Calculated properties

Calculations on WBeC2 (space group I-42d) with r²SCAN yield a cell volume per atom of 11.3 Å^3/atom. With r²SCAN, we obtain for HfO2 (space group Pmn21) a cell volume per atom of 11.2 Å^3/atom. In experiments on HfO2 (P21/c), the volume is 11.53 Å³/atom (diffraction). With r²SCAN, we obtain for MgPtO₃ (space group No. 12) a cell volume per atom of 11.6 Å^3/atom. With r²SCAN, we obtain for W6RuPt (space group Pm-3) a cell volume per atom of 15.6 Å^3/atom.